First-principles data

Q: What does r²SCAN+U give for VP<sub>2</sub>O<sub>7</sub> [P2<sub>1</sub>] (at 600 K)?
A: The 100 × F<sub>cubic</sub>/F<sub>harmonic</sub> at classical thermal displacements is 19, the percent 4-phonon contribution to τ⁻¹ of heat-carrying phonons is 32 and the percentage contribution of tunneling to thermal conductivity is 37.

Task: estimate the r2SCAN meta-GGA result for KTe3O6F [R-3].
Answer: V/N 16.6 Å^3/atom
In the lab, it shows a volume of 16.26 Å³/atom (diffraction).

Q: What does HSE06 + spin-orbit coupling give for CaAu<sub>2</sub>GeSe<sub>4</sub> [I222]?
A: The intrinsic σ/τ at 900 K is 0.00037 ×10¹⁸ per Ω m s.

Q: What does r²SCAN+U give for In<sub>2</sub>VO<sub>5</sub> [Pna2<sub>1</sub>]?
A: The per cent change in a-axis length for a unit-cell volume change of 1 per cent is 0.43, the percentage b-axis strain at 1% volumetric strain is 0.38 and the percent change in lattice parameter c per 1% change in volume is 0.19.